| Formula | Space group | System | Theory | Remark | Result | observed |
|---|---|---|---|---|---|---|
| hexagonal magnesium boron nitride (Mg3BN3) | P63/m | at p = 9 GPa | r2SCAN | - | lattice constant a 5.936 Å; lattice constant c 4.357 Å; density 3.141 g/cm³; mean distance to the nearest neighbour 1.720 Å; shortest distance from N to its first shell of neighbours 1.489 Å; longest distance from N to its first shell of neighbours 1.489 Å | Mg3BN3 (hexagonal, Mg3BN3(I), low-pressure phase, P63/mmc): density = 2.4 g/cm³ (calculated from lattice parameters) |
| rhombohedral AcMgGeBr | R-3m | at p = 1.5 GPa | HSE06+D3(BJ) | - | calculated band gap 1.30 eV | - |
| cubic InTi3 | Pm-3m | - | r2SCAN | - | density of states within about 0.2 eV of the Fermi level 1.014 states/eV per atom; Drude plasma energy (mean over directions) 3.136 eV; resistivity times mean free path, ρλ (mean over directions) 13.83 10⁻¹⁶ Ω m² | - |
| alpha-quartz germanium dioxide | P3121 | (0001) biaxial strain, ε = +1.5% | r2SCAN+D3(BJ) | - | lowest optical phonon at the zone centre (negative if imaginary) 118.2 cm⁻¹; mean electronic relative permittivity 2.940; long-wavelength refractive index (mean over directions) 1.715; birefringence (extraordinary less ordinary index) 0.021 | unstrained GeO2 (P42/mnm): electronic permittivity = 4.4 (along c); unstrained GeO2 (hexagonal, P3121): size of the birefringence = 0.04; unstrained GeO2 (quartz, P3121): refractive index = 1.735 |
| tetragonal Ga4Co3Ti | P4/mmm | - | PBEsol | - | volume 12.4 Å³/atom | - |
| rhombohedral In4PAs2Sb | R3m | - | MACE-MPA-0 (machine-learned potential) | - | elastic constant C44 16.31 GPa; Poisson's ratio (Hill average) 0.329; Vickers hardness (empirical estimate) 2.911 GPa; longitudinal speed of sound in a polycrystal 3.819 km/s; transverse speed of sound in a polycrystal 1.926 km/s; elastic Debye temperature 205.9 K | - |
| tetragonal V4Zr3HfGe4 | I4mm | - | HSE06 | - | volume 16.6 Å³/atom | - |
| orthorhombic AlGa5N6 | Cmmm | biaxially strained by +2% in the (001) plane, cell otherwise fixed | PBEsol | without LO-TO splitting | top optical phonon 585 cm-1 | - |